r2SCAN+rVV10 predicts that $\mathrm{As_{O}}$ (site 2 of 3) in TiSi$_3$O$_8$ (Immm, orthorhombic) (1-in-24 replacement) has a net spin magnetic moment per cell of 1 Bohr magnetons and a maximum spin magnetic moment on a single atom of 0.412 Bohr magnetons. PBEsol predicts that a neutral S vacancy (4-fold site) in CuCrS2 (R3m) (28-atom cell, from the pure elements) has an E$_{form}$ of 3.77 eV. PBEsol gives a (110)-oriented zinc-blende cadmium(II) telluride surface (F$\bar{4}$3m, cubic) (13.8 Å thick film) a mean distance to the closest neighbouring atom of 2.775 Å, a film thickness (nucleus to nucleus) of 11.93 Å and a minimum distance between any two atoms of 2.758 Å. LDA predicts that FeTiS$_2$ (P$\bar{3}$m1, trigonal) has a DOS near E$_F$ (about ±0.4 eV) of 0.889 states/eV per atom, a spin polarization around the Fermi energy of -55.35 % and a maximum spin magnetic moment on a single atom of 2.182 Bohr magnetons. r2SCAN predicts that neutral $\mathrm{V_{Te}}$ (site 6 of 6) in SnGe$_2$Sb$_6$S$_3$Te$_9$ (Cm, monoclinic) (42-atom supercell, elemental reference states) (remark: doubtful: it includes the strain energy of another functional's geometry) has an E$_{form}$ of 1.54 eV. PBE+U gives a (110)-oriented Cu$_4$OS surface (P$\bar{4}$3m, cubic) (6.4 Å thick film) an E$_{vac}$ − E$_{VBM}$ of 5.28 eV. PBEsol gives V$_3$HfO$_8$ (Pmmm, orthorhombic) an enthalpy of formation of -2.67 eV atom⁻¹. PBEsol predicts that CdMg$_2$K$_3$F$_9$ (P$\bar{3}$m1, trigonal) has an electron band mass of 0.58 m_0. r2SCAN predicts that a (010)-oriented Ta$_2$HfC$_3$ surface (Immm, orthorhombic) (9.0 Å thick film) has a surface energy per unit area of 1.66 J/m². PBEsol predicts that a (110)-oriented zinc-blende Sn$_{0.5}$Ge$_{0.5}$ surface (4.3-Å-thick slab passivated with hydrogen) has an E$_{vac}$ − E$_{VBM}$ of 4.87 eV. LDA predicts that a 2D slab of Bi$_3$Sb$_3$Se$_2$STe$_6$ (remark: doubtful) has an electron affinity χ of 4.40 eV. PBE+D3 gives a (0001)-oriented α-quartz silicon dioxide surface (P3$_2$21, trigonal) (18.4 Å thick film) an electron affinity χ of 4.71 eV. Experiment gives SiO2 (amorphous) an electron affinity of 0.9 eV (300 K, approximate). r2SCAN gives a (10$\bar{1}$0)-oriented 4H-carborundum surface (P6$_3$mc, hexagonal) (5.4-Å-thick slab passivated with hydrogen) an E$_{vac}$ − E$_{VBM}$ of 5.29 eV. PBE0@PBE predicts that TaLaBa$_2$O$_6$ (C2/m, monoclinic) has a theoretical largest spacing between adjacent energy levels near the Fermi level of 6.086 eV and a theoretical HOMO-LUMO energy gap ΔE$_{HL}$ of 6.086 eV. PBEsol predicts that neutral $\mathrm{O_{i}}$ in Hf$_2$GeSiO$_8$ (I$\bar{4}$, tetragonal) (24-site supercell) has a largest displacement of a host atom of 0.878 Å. PBEsol predicts that a (111)-oriented L12 AuAg$_3$ surface (Pm$\bar{3}$m, cubic) (4.7 Å thick film) has a mean distance to the closest neighbouring atom of 2.866 Å, a film thickness (nucleus to nucleus) of 2.379 Å and a minimum distance between any two atoms of 2.865 Å. PBE predicts that a (110)-oriented zinc-blende ZnS surface (3.9 Å thick film) has an electron affinity χ of 3.32 eV. As measured, the (110) surface of ZnS (F-43m) has an electron affinity of 3.8 eV ((110) face, photoemission ionisation energy minus band gap). HSEsol gives a 2D slab of Bi$_3$SbS$_2$Te$_4$ a theoretical band gap of 1.24 eV. PET-OMAD-S (machine-learned potential) gives Tl2ZnGeSe4 (I-42m) an enthalpy of formation of -0.42 eV atom⁻¹. r2SCAN predicts that a (110)-oriented AlZnIr$_4$B$_4$ surface (C2/m, monoclinic) (11.3 Å thick film) has a DOS near E$_F$ (about ±0.2 eV) of 0.444 states/eV per atom. PBE gives a (010)-oriented Hg$_2$CdTe$_3$ surface (Imm2, orthorhombic) (20.7 Å thick film) (remark: doubtful: it includes the strain energy of another functional's geometry) a surface energy per unit area of 0.10 J/m². MACE-MPA-0 (machine-learned potential) gives YLaGe2O7 (C2) an enthalpy of formation of -2.76 eV atom⁻¹. PBEsol predicts that C15 Co$_2$Ti (Fd$\bar{3}$m, cubic) has a lattice parameter a of 6.563 Å. When Co2Ti (Fd-3m) is measured, a = 6.706 Å (Co2Ti(c), cubic). PET-OMAD-S (machine-learned potential) predicts that a (010)-oriented FeB-type zirconium monosilicide surface (5.7 Å thick film) has a surface energy per unit area of 1.97 J/m². HSE06 predicts that the (11-20) surface of K4BePAs (R3m) (5.7 Å film) has an E$_{vac}$ − E$_{VBM}$ of 2.21 eV. PET-MAD-S 1.6 (machine-learned potential) gives PdIrGe (P4/nmm, tetragonal) an enthalpy of formation of -0.28 eV atom⁻¹. PBEsol predicts that the (001) surface of B20 NiSi (P213) (8.9 Å film) has a WF of 4.80 eV. Measurements on NiSi (Pnma) find a work function of 4.82 eV. MACE-MPA-0 (machine-learned potential) gives CuCoTi$_2$Sb$_2$ (R3m, rhombohedral) a bulk modulus K of 121 GPa. HSE06@PBE predicts that a 2D slab of MoW$_2$S$_3$Se$_3$ (Cm, monoclinic) (1 monolayer) (remark: doubtful) has an electron affinity χ of 3.16 eV. PBEsol gives a (010)-oriented GaIn$_4$As$_2$Sb$_3$ surface (Cm, monoclinic) (8.9 Å thick film) an E$_{vac}$ − E$_{VBM}$ of 4.68 eV. PET-MAD-S 1.6+D3(BJ) (machine-learned potential) gives the (110) surface of chalcopyrite AgGaSe2 (I-42d) (6.4 Å film) a surface energy per unit area of 0.51 J/m². LDA predicts that ordered Sc$_{0.5}$Al$_{0.5}$N (Pna2$_1$, orthorhombic) (remark: doubtful: it includes the strain energy of another functional's geometry) has an enthalpy of formation of -2.04 eV atom⁻¹.